Computed values

According to HSE06+D3(BJ), Ga replacing Hf in 1T-HfS₂ (site fraction 1/9) has a substitution energy of 5.2 eV.
According to DFT-HSE06, Sb replacing P (next to 4 N) in P₄N₆O in Pnnm (site fraction 1/16) has a substitution energy of 4.6 eV.
At the DFT-PBEsol level, TlMo2O2Cl7 in P-1 shows a lattice constant a of 6.956 Å, a lattice constant b of 9.228 Å and a lattice constant c of 9.952 Å.
According to DFT-HSE06, a neutral Cd vacancy (site 3 of 3) in Cd₃Hg₄ZnTe₈ in Pm (periodic cell with 32 atoms) has a calculated widest gap near the Fermi level of 0.653 eV and a calculated gap between filled and empty levels of 0.000 eV.
At the r²SCAN+rVV10 level, HfZrFe₂Cu in Cc shows a density of states within about 0.4 eV of the Fermi level of 0.972 states/eV per atom and an energy of mixing from Zr2Fe2Cu and Hf2Fe2Cu in the C2/c structure of 1.326 meV/atom.
At the r²SCAN+rVV10 level, Sn₄Ge₄SeSTe₆ in Cm shows a mean electron effective mass of 0.18 electron masses.
According to HISS+SOC, the (11-20) surface of Na2SrO2 in P-3m1 (5.6 Å film) (remark: doubtful: it includes the strain energy of another functional's geometry) has a surface energy of 1.0 J/m².
According to PET-OMat-S (machine-learned potential), Nb₃Te₄ in P6₃/m has a volume of 27 Å³ per atom. As measured, Nb3Te4 (P63/m) has a volume of 25.69 Å³/atom (diffraction).